Compound; Symmetry; System; experimental value; Theory; Remark; Result
ordered In₀.₅Ga₀.₅Sb; P3m1; -; -; GGA-PBEsol; -; lowest optical phonon at the zone centre (negative if imaginary) 30.90 cm⁻¹
ordered Sn₀.₇Si₀.₃; Imm2; -1% biaxial strain parallel to (001); -; GGA-PBEsol; -; "density of states within about 0.2 eV of the Fermi level 0.501 states/eV per atom; energy relative to the unstrained cell 0.670 meV/atom; mean in-plane stress, positive in tension -0.605 GPa"
ordered TiSi₀.₅Ge₀.₅; Pmmm; [010]–[001] shear strain: +3%; -; GGA-PBEsol; -; "mean distance to the nearest neighbour 2.616 Å; shortest distance from Ti to its first shell of neighbours 2.616 Å; longest distance from Ti to its first shell of neighbours 2.919 Å"
calcium gold oxide (CaAu₂O₄); I4₁/a; -; -; r²SCAN; doubtful; mean electron mass 2.56 m_e
L10 NiZn; P4/mmm; +3% biaxial strain parallel to (001); -; GGA-PBE; -; "density of states within about 0.2 eV of the Fermi level 0.394 states/eV per atom; mean Fermi velocity 5.962 10⁵ m/s; energy relative to the unstrained cell 4.474 meV/atom; mean in-plane stress, positive in tension 2.141 GPa"
lithium titanium oxide (Li₄TiO₄); Cmcm; uniaxial strain ∥ [001]: +1%; -; GGA-PBE; doubtful: the k-points may have missed a band edge, or a crossing of bands; mean electron mass 5.44 m_e
cobalt nickel silicide (Co₃Ni₂Si₁₀); R-3m; uniaxial strain ∥ [1-100]: -1%; -; r²SCAN; -; "lattice constant c 46.43 Å; density 5.058 g/cm³; mean distance to the nearest neighbour 2.275 Å; shortest distance from Co to its first shell of neighbours 2.241 Å; longest distance from Co to its first shell of neighbours 2.328 Å; mean transverse strain 0.312 %"
wurtzite InP; -; -; InP (F-43m): volume 25.41 Å³/atom (diffraction); GGA-PBE; -; volume 26.4 Å³/atom
SnOS; P4/nmm; -; -; GGA-PBE; -; density of states within about 0.2 eV of the Fermi level 0.439 states/eV per atom
HfZrS₂Se₂; Cm; uniaxial [001] strain of +2.25%, laterally clamped; -; PET-MAD-S 1.6+D3(BJ) (machine-learned potential); -; "energy relative to the unstrained cell 4.547 meV/atom; uniaxial stress, positive in tension 2.699 GPa"
cobalt vanadium oxide (CoVO₄); Cmmm; -0.5% biaxial strain parallel to (010); -; GGA-PBEsol; -; "longest distance from V to its first shell of neighbours 1.877 Å; strain normal to the (010) plane 0.213 %"
titanium nickel silicide (TiNiSi₄); R-3m; -; -; r²SCAN; doubtful: it includes the strain energy of another functional's geometry; energy of formation -0.34 eV/atom